Calculated properties

## WMoSe4 (P-6m2), neutral Se vacancy (next to 3 Mo), under -1.2% of biaxial strain in the (0001) plane, 24-atom cell
GFN1-xTB (tight binding) results
theoretical widest DOS gap near the Fermi level EF: 0.432 eV
theoretical E_LUMO − E_HOMO: 0.432 eV
measured: Mo0.5W0.5Se2 (monolayer, P63/mmc): optical gap 1.57 eV (monolayer, 300 K, photoluminescence)

## FeB-type YPt (010), 4.5 Å thick film
PW91 results
electron work function: 3.16 eV

## CoNiB (#69)
DFT-PBE results
cell volume per atom: 8.7 Å3/atom

## TiS₂ (#164), 2D slab, 1-layer slab
DFT (LDA) results
remark: doubtful: it includes the strain energy of another functional's geometry
E_f: -1.41 eV per atom

## Fe₄Co (#139)
WC results
magnetic moment per atom: 2.26 μB per atom

## ZnSeO₄ (001) (#13), 4.8 Å thick film
DFT-PBE results
remark: doubtful: the cells may differ in a second way, such as a distortion that only some of them made, so their differences needn't come from the stated change
surface energy: -0.40 J m-2

## ordered SnSe₀.₂₅Te₀.₇₅ (#12), Al on the Sn site (next to 2 Se and 4 Te), 25% Al substitution
DFT-PBEsol results
lattice parameter along the a axis: 14.43 Å
b lattice parameter: 4.177 Å
unit-cell parameter c: 7.556 Å
average nearest-neighbor distance at the 6-coordinate dopant site: 2.854 Å
lattice volume change on a per-atom basis: -6.534 %

## Au₃AgIn (11-20) (#156), 9.2 Å thick film
DFT-PBE results
electron work function: 4.62 eV

## zincblende ZnS (110) (#216), 11.4 Å thick film
DFT-PBEsol results
surface energy: 0.53 J m-2

## Hf2NiCu (Amm2), (010) surface, 4.8 Å film
DFT-PBEsol results
average DOS within approximately ±0.2 eV of the Fermi level: 0.946 states/eV per atom

## gamma-CuI (110) (#216), 14.8 Å thick film
DFT-PBE results
theoretical electronic band gap: 1.27 eV
measured: bulk CuI (F-43m): band gap 3.0 eV (approximate)

## Li₂TaNbO₆ (11-20) (#148), 5.2 Å thick film
HSE06@PBE results
remark: doubtful: the cells may differ in a second way, such as a distortion that only some of them made, so their differences needn't come from the stated change
theoretical electronic band gap: 5.57 eV